{"compound": "Ni3Cu2Al5", "space_group": "P4/mmm", "system": "+3% uniaxial strain along [110]", "method": "SCAN", "remark": "doubtful: the k-mesh, or the interpolation on it, may be too coarse", "density of states within about 0.2 eV of the Fermi level [states/eV per atom]": 0.255}
{"compound": "ordered Hf0.5Ti0.5N", "space_group": "P4/mmm", "system": "at 4 GPa", "method": "PBEsol", "density of states within about 0.2 eV of the Fermi level [states/eV per atom]": 0.386, "mean Fermi velocity [10⁵ m/s]": 7.748}
{"compound": "Ti3WHfC5", "space_group": "R3m", "method": "PBEsol", "density of states within about 0.2 eV of the Fermi level [states/eV per atom]": 0.234}
{"compound": "LiAg", "space_group": "Pm-3m", "system": "on the lattice of MgAg", "method": "PBE+SOC", "density of states within about 0.2 eV of the Fermi level [states/eV per atom]": 0.297}
{"compound": "ThCr2Si2-type Rh2BaAs2", "system": "-1% uniaxial strain along [100]", "method": "PBEsol", "density of states within about 0.2 eV of the Fermi level [states/eV per atom]": 0.635, "energy relative to the unstrained cell [meV/atom]": 0.769, "uniaxial stress, positive in tension [GPa]": -1.141}
{"compound": "FeNi2RuSi4", "space_group": "Pm", "system": "at 6 GPa", "method": "r²SCAN", "density of states within about 0.2 eV of the Fermi level [states/eV per atom]": 0.330}
{"compound": "CaHgGeSb2", "space_group": "P-6m2", "system": "-2.4% biaxial strain in the (0001) plane", "method": "PBEsol", "density of states within about 0.2 eV of the Fermi level [states/eV per atom]": 0.484}
{"compound": "Au3Cu3Sn2", "space_group": "Amm2", "system": "+3% shear strain between [010] and [100]", "method": "PBEsol", "density of states within about 0.2 eV of the Fermi level [states/eV per atom]": 0.273, "energy relative to the unstrained cell [meV/atom]": 1.719, "shear stress [GPa]": 1.009}
{"compound": "V3S2Se4", "system": "two-dimensional (2D) nanosheet", "method": "PBEsol", "density of states within about 0.2 eV of the Fermi level [states/eV per atom]": 0.551, "spin polarisation near the Fermi level [%]": -17.91, "largest spin moment on one atom [μB]": 0.599}
{"compound": "NbTi2CN2", "space_group": "P-3m1", "method": "optB88-vdW", "remark": "doubtful: the k-mesh, or the interpolation on it, may be too coarse", "density of states within about 0.2 eV of the Fermi level [states/eV per atom]": 0.368}
{"compound": "WNbO4", "space_group": "Cmmm", "method": "revTPSS", "density of states within about 0.2 eV of the Fermi level [states/eV per atom]": 0.468}
{"compound": "B33 ZrNi", "space_group": "Cmcm", "system": "at 15 GPa", "method": "PBEsol", "density of states within about 0.2 eV of the Fermi level [states/eV per atom]": 0.703, "mean Fermi velocity [10⁵ m/s]": 3.103, "melting point [K]": 1579, "measured": "ZrNi (Cmcm) at ambient pressure: melting point 1513 K (solidus and liquidus determinations)"}
{"compound": "gallium", "space_group": "Cmce", "system": "+3.6% biaxial strain in the (100) plane, other dimensions held", "method": "PBE", "density of states within about 0.2 eV of the Fermi level [states/eV per atom]": 0.248, "energy relative to the unstrained cell [meV/atom]": 16.26, "mean in-plane stress, positive in tension [GPa]": 3.177}
{"compound": "ordered Co2Ge0.5Sn0.5", "space_group": "P-6m2", "method": "PBE", "density of states within about 0.2 eV of the Fermi level [states/eV per atom]": 1.299, "spin polarisation near the Fermi level [%]": -44.67, "largest spin moment on one atom [μB]": 0.756}
{"compound": "ordered Sn0.375Si0.625", "space_group": "P3m1", "method": "PBEsol", "density of states within about 0.2 eV of the Fermi level [states/eV per atom]": 0.081}
{"compound": "NbMo2CN2", "space_group": "P-6m2", "method": "PBEsol", "density of states within about 0.2 eV of the Fermi level [states/eV per atom]": 0.287, "Drude plasma energy (mean over directions) [eV]": 4.178, "Drude plasma energy (in the basal plane) [eV]": 4.331, "Drude plasma energy (along c) [eV]": 3.853, "resistivity times mean free path, ρλ (mean over directions) [10⁻¹⁶ Ω m²]": 14.04, "resistivity times mean free path, ρλ (in the basal plane) [10⁻¹⁶ Ω m²]": 13.10}